Computed values

Formula & Space group & Theory & Result & measured \\
\hline
BaCu$_{2}$Mg$_{5}$ & Immm & r²SCAN & C$_{11}$ 46.3 GPa; C$_{12}$ 28.0 GPa; C$_{13}$ 32.4 GPa; C$_{22}$ 70.1 GPa; C$_{23}$ 26.6 GPa; C$_{33}$ 50.9 GPa & - \\
SrRuSn2 & P21/m & r²SCAN & (ρλ)_max (worst transport axis) 31.4 ×10⁻¹⁶ Ω m² & - \\
rhombohedral Rb2RhU3O12 & R-3m & HSE & largest absolute integrated magnetization in any Rh atomic sphere 0.57 Bohr magnetons & - \\
SmCuO2 & R-3m & r²SCAN & C$_{11}$ 182 GPa; C$_{12}$ 70.3 GPa; C$_{13}$ 91.8 GPa; C$_{33}$ 255 GPa; C$_{44}$ 11.7 GPa; C$_{14}$ -2.1 GPa & - \\
C10H18BF3NO3PS & P-1 & r2SCAN+rVV10 & C 2p electron count per atom (filled states) 3.0; C 2p-band center vs. VBM (occupied states) -4.64 eV; H 1s electron count per atom (filled states) 0.6; H 1s-band center vs. VBM (occupied states) -4.96 eV; B 2p electron count per atom (filled states) 2.0; B 2p-band center vs. VBM (occupied states) -3.49 eV & - \\
CGaLa & C2/m & r²SCAN & V$_{zz}$(La) -9.91 ×10²¹ V/m²; (V$_{xx}$ − V$_{yy}$)/V$_{zz}$ at the La site 0.74; La NQCC (absolute value) 49.4 MHz; highest La NQR frequency 9.96 MHz; V$_{zz}$(Ga) 2.17 ×10²¹ V/m²; (V$_{xx}$ − V$_{yy}$)/V$_{zz}$ at the Ga site 0.06 & - \\
Rb2TlNpF8 & I-4m2 & r²SCAN & effective mass of electrons 38.00 m₀ & - \\
boron nitride & P-6m2 & r2SCAN+rVV10 & splitting of the top two valence bands 0.12 eV & - \\
AuLa$_{4}$Zn$_{3}$ & P4/mmm & r²SCAN & La 5d partial density of states at the Fermi level per eV per La atom 1.35; La 4f partial density of states at the Fermi level per eV per La atom 0.13; Au 5d partial density of states at the Fermi level per eV per Au atom 0.076; Zn 3d partial density of states at the Fermi level per eV per Zn atom 0.020 & - \\
AsGaHf$_{4}$N$_{2}$ & P-6m2 & r²SCAN & As NQCC (absolute value) 17.5 MHz; highest As NQR frequency 8.76 MHz; V$_{zz}$(N) -0.33 ×10²¹ V/m²; (V$_{xx}$ − V$_{yy}$)/V$_{zz}$ at the N site 0.00; N NQCC (absolute value) 0.161 MHz; highest N NQR frequency 0.121 MHz & - \\
Rb2AgCoO4 & Amm2 & r2SCAN+U & effective hole mass parallel to a 17 m₀ & - \\
inverse spinel zinc orthostannate & P4$_{1}$22 & r²SCAN & shear modulus 64.8 GPa; Young modulus 172 GPa; Poisson's ratio ν 0.33; ρ 6.42 g/cm^3; hydrostatic bulk modulus 164 GPa; universal anisotropy index A^U 0.49 & Zn2SnO4 (inverse cubic spinel, Fd-3m): bulk modulus 150 GPa (300 K, high-pressure synchrotron powder XRD); Zn2SnO4 (spinel, Fd-3m): density 6.393 g/cm³ (X-ray density) \\
AlMn$_{2}$Zr & Fm-3m & r²SCAN & interband imaginary permittivity ε″ at 3 eV 11; interband imaginary permittivity ε″ at 5 eV 8.4 & - \\
LuO$_{6}$Pu$_{2}$ & Immm & r2SCAN+U & solar absorptance of an opaque sample 79 %; daylight transmission at 10 nm thickness 72 %; absorptive part ε$_{2}$ of the interband dielectric function averaged from 800 to 2500 nm 2.4 & - \\
La2PdPtSb2 & P3m1 & r2SCAN+rVV10 & shear modulus 36.6 GPa; Young modulus 96.9 GPa; Poisson's ratio ν 0.32; ρ 9.07 g/cm^3; hydrostatic bulk modulus 85.4 GPa; universal anisotropy index A^U 0.36 & - \\
AuLaZn$_{4}$ & Cmcm & r²SCAN & unscreened free-carrier plasma energy ħω_p 4.20 eV; minimum unscreened plasma energy over polarizations 3.81 eV; lowest plasmon frequency 11.70 eV; −ε′/ε″ (633 nm) 0.88; solar absorptance of an opaque sample 30 %; daylight transmission at 10 nm thickness 29 % & - \\
PtRu$_{6}$V$_{5}$ & Immm & r²SCAN & C$_{11}$ 389 GPa; C$_{12}$ 245 GPa; C$_{13}$ 190 GPa; C$_{22}$ 355 GPa; C$_{23}$ 226 GPa; C$_{33}$ 402 GPa & - \\
TiTaSe4 & C2/m & r2SCAN+rVV10 & formation enthalpy -1.12 eV per atom & - \\
In$_{2}$Mg$_{2}$Te$_{5}$ & P-3m1 & r²SCAN & r2SCAN gap without SOC 0.87 eV & - \\
CrMgMn$_{5}$O$_{24}$P$_{6}$ & P1 & HSE & largest absolute integrated magnetization in any Mn atomic sphere 4.26 Bohr magnetons; largest absolute integrated magnetization in any Cr atomic sphere 2.40 Bohr magnetons & - \\
CaNiSc4O8 & R3m & r2SCAN+U shifted to the HSE06 gap & E$_{onset}$ (direct absorption, α = 1/μm) 5.43 eV; theoretical absorption onset energy minus bandgap 0.11 eV; E$_{onset}$ (direct absorption, α = 10/μm) 5.48 eV; linear absorption coefficient (direct transitions, 589 nm) 0.00 per μm; theoretical maximum power conversion efficiency of a 0.5 μm thick solar cell from direct absorption 0.0 % & - \\
CaMn2Si2C & P4/mmm & r²SCAN & N(E$_{F}$) 0.44 per eV per atom & - \\
6H-perovskite Ba$_{3}$LuO$_{9}$Ru$_{2}$ & - & r²SCAN & V$_{zz}$(Lu) 2.71 ×10²¹ V/m²; (V$_{xx}$ − V$_{yy}$)/V$_{zz}$ at the Lu site 0.00; Lu NQCC (absolute value) 229 MHz; highest Lu NQR frequency 49.0 MHz; V$_{zz}$(Ru) -9.30 ×10²¹ V/m²; (V$_{xx}$ − V$_{yy}$)/V$_{zz}$ at the Ru site 0.00 & - \\
melilite-type Ba$_{2}$MnO$_{7}$Si$_{2}$ & - & r2SCAN+U & average QTAIM charge of Ba 1.65 e; average QTAIM charge of Mn 1.51 e; average QTAIM charge of Si 3.30 e; average QTAIM charge of O -1.63 e & - \\